DFT results

LiLaW2O8 (I-4); HSE06@PBE; calculated E_gap 5.93 eV
Ti4NbN5 (R-3m); revPBE; mean density of states in a window of roughly ±0.2 eV centred on EF 0.408 states/eV per atom
NbTiSi4 (F222), at 2.5 GPa; DFT-PBE; cell parameter a 4.799 Å; b-axis lattice constant 8.290 Å; cell length c 8.588 Å; D_calc 4.920 g/cm³; mean nearest-neighbor separation 2.539 Å
GaAlSe3 (R-3); DFT-PBE; ΔHf -0.60 eV/atom
Co (Im-3m); EAM (force field); mean atomic volume 11.2 A^3/atom [expt.: Co (Fm-3m): volume 11.13 Å³/atom (diffraction)]
SbBiSe2Te (R3m); PET-OMAD-S+D3(BJ) (machine-learned potential); mean atomic volume 27.1 A^3/atom
LuTaS2Se2, 2D form, -0.5% in-plane biaxial strain; WC; mean density of states in a window of roughly ±0.2 eV centred on EF 0.144 states/eV per atom
Fe7Mo (Im-3m); DFT-PBEsol (remark: doubtful); mean atomic volume 11.4 A^3/atom
NaKTaNbO6 (R3); optB86b-vdW (remark: doubtful: it includes the strain energy of another functional's geometry); ΔHf -2.79 eV/atom
Mg3BiPAs2 (P-6m2); DFT (r2SCAN); cell parameter a 4.677 Å; cell length c 10.90 Å; D_calc 3.720 g/cm³; mean nearest-neighbor separation 2.557 Å
cubic SrZrO3; DFT-PBE; mean atomic volume 14.4 A^3/atom [expt.: SrZrO3 (Pnma): volume 13.79 Å³/atom (diffraction)]
NiAl3 (C2/m); DFT-PBEsol; mean density of states in a window of roughly ±0.2 eV centred on EF 0.465 states/eV per atom
MgHgZnO3 (P3m1); DFT (r2SCAN); bulk modulus B 117 GPa
Si2CGe (I-42d), (100) plane strained biaxially by +1.5%; PBE0@PBE; calculated Eg (direct) 1.677 eV
Nb3Co3Ge2Si (P-6); DFT-PBE (remark: doubtful: it includes the strain energy of another functional's geometry); ΔHf -0.43 eV/atom
NiAl (P2_13); DFT (r2SCAN); mean atomic volume 12.0 A^3/atom [expt.: NiAl (Pm-3m): volume 11.96 Å³/atom (diffraction)]
Li2NbBiO6 (R3); PET-OMAD-S+D3(BJ) (machine-learned potential); bulk modulus B 78 GPa
ordered Ge0.5Si0.5O2 (P2_12_12), at p = 8 GPa; DFT (LDA); calculated E_gap 3.06 eV
MnFeNi6 (P4/mmm), (001) plane strained biaxially by +1.6%; DFT-PBE; cell parameter a 5.108 Å; cell length c 3.497 Å; D_calc 8.424 g/cm³; mean nearest-neighbor separation 2.505 Å; minimum distance from Fe to its nearest neighbors 2.497 Å; first-shell Fe bond distance (max.) 2.554 Å
YB3O6 (Ibam), -1.2% biaxial strain in the (100) plane; PET-OMat-S (machine-learned potential); mean atomic volume 9.9 A^3/atom
Na2Cu4S3 (C2/m), (010) plane strained biaxially by -1.2%; hybrid DFT (HSE06); calculated Eg (direct) 0.907 eV
ordered Hf0.25Ti0.75Si (Pm), uniaxial strain ∥ [010]: +2%; DFT-PBE; mean atomic volume 15.7 A^3/atom
Ba2NbSnO6 (P4/mmm), +1.6% biaxial strain in the (110) plane, other dimensions held; revTPSS; mean density of states in a window of roughly ±0.2 eV centred on EF 0.108 states/eV per atom
IrZn (P6_3/mmc), keeping the IrSn lattice; optB88-vdW (remark: doubtful); mean density of states in a window of roughly ±0.2 eV centred on EF 1.446 states/eV per atom; average vF 2.958 10⁵ m/s